Simulation summary

[PBE+D3(BJ)] ordered AuBr0.5I0.5 [No. 38] (remark: without LO-TO splitting): highest-frequency Γ mode without LO–TO splitting = 193 cm⁻¹
[GFN1-xTB (tight binding)] wurtzite InAs [P63mc], -4.5% biaxial strain in the (0001) plane (remark: without LO-TO splitting): highest-frequency Γ mode without LO–TO splitting = 250 cm⁻¹ [lab value: InAs (P63mc): highest zone-centre phonon = 217.2 cm⁻¹ (nanostructure, 78 K, Raman scattering)]
[SevenNet-0 (machine-learned potential)] rubidium cadmium bromide (RbCdBr3) [No. 186] (remark: without LO-TO splitting): highest-frequency Γ mode without LO–TO splitting = 168 cm⁻¹
[vdW-DF-cx] boron nitride (BN) [No. 42], uniaxially strained by +1% along [010] (remark: without LO-TO splitting): highest-frequency Γ mode without LO–TO splitting = 1388 cm⁻¹ [lab value: unstrained BN (hexagonal, AA' stacking, P63/mmc): highest zone-centre phonon = 1366 cm⁻¹ (Raman spectroscopy)]
[AM05] InB3P4 [No. 215] (remark: without LO-TO splitting): highest-frequency Γ mode without LO–TO splitting = 657 cm⁻¹
[MACE-MPA-0 (machine-learned potential)] gallium(III) arsenide (GaAs) [No. 166], fixed GaP cell (remark: without LO-TO splitting): highest-frequency Γ mode without LO–TO splitting = 298 cm⁻¹ [lab value: unstrained GaAs (F-43m): highest zone-centre phonon = 267.5 cm⁻¹ (zone-centre TO phonon)]
[PET-MAD-S 1.6+D3(BJ) (machine-learned potential)] CsCl-type rubidium iodide [No. 221], -2% isotropic strain within the (001) plane (remark: without LO-TO splitting): highest-frequency Γ mode without LO–TO splitting = 76 cm⁻¹ [lab value: RbI (Fm-3m): highest zone-centre phonon = 76 cm⁻¹ (film, far-infrared transmission)]
[GFN1-xTB (tight binding)] wurtzite InN [P63mc], +1.2% biaxial strain in the (0001) plane (remark: without LO-TO splitting): highest-frequency Γ mode without LO–TO splitting = 424 cm⁻¹ [lab value: InN (F-43m): highest zone-centre phonon = 457 cm⁻¹ (film, Raman scattering)]
[DFT-PBE] Sr2PH [P4/mmm] (remark: without LO-TO splitting): highest-frequency Γ mode without LO–TO splitting = 832 cm⁻¹
[DFT-PBEsol] wurtzite indium(III) phosphide (remark: without LO-TO splitting): highest-frequency Γ mode without LO–TO splitting = 326 cm⁻¹ [lab value: InP (zinc blende, F-43m): highest zone-centre phonon = 302 cm⁻¹ (confocal micro-Raman)]
[DFT-PBEsol] LuScO3 [No. 164] (remark: without LO-TO splitting): highest-frequency Γ mode without LO–TO splitting = 585 cm⁻¹
[DFT-PBEsol] rock-salt CsCl [Fm-3m] (remark: without LO-TO splitting): highest-frequency Γ mode without LO–TO splitting = 98 cm⁻¹ [lab value: CsCl (Pm-3m): highest zone-centre phonon = 101 cm⁻¹ (film, far-infrared transmission)]